DFT results

compound, space group, functional, remark, theoretical band gap [eV], experiment
SmCuTeSe, #14, DFT (PBE), 4f levels left out, 0.5, -
lithium hexafluoroaurate (LiAuF6), #148, HSE06 hybrid DFT, -, 4.3, -
lithium iron arsenide (LiFeAs), #129, HSE06 hybrid DFT, -, 0.6, -
cobaltous iodate (Co(IO3)2), #4, r2SCAN meta-GGA, -, 1.6, "band gap = 3.7 eV (powder, optical absorption edge)"
LaNiO3, I4/mcm, r2SCAN+U, -, 0.0, "LaNiO3 (phase not stated): band gap = 0 eV (metallic, no gap)"
K2TlFe3O6, #12, HSE06 hybrid DFT, -, 2.6, -
CsYMgTe2Se, #63, r2SCAN meta-GGA, -, 2.2, -
Rb2CrBr2Cl2, #64, r2SCAN+U, -, 1.4, -
NaLu5C2O4, C2/m, r2SCAN meta-GGA, -, 0.6, -
Tl2AlF5, #127, HSE06 hybrid DFT, -, 5.0, -
Mn4Rh5Sb, #12, r2SCAN+rVV10, -, 0.0, -
K2CoPdF6, #14, r2SCAN+U, -, 1.6, -
KAs2O3Cl, R3m, HSE06 hybrid DFT, -, 4.9, -
HfMnP, #62, r2SCAN meta-GGA, -, 0.0, -
Ag2BeBr4, #121, HSE06 hybrid DFT, -, 3.7, -
Tl2TiBr6, #128, HSE06 hybrid DFT, -, 2.4, -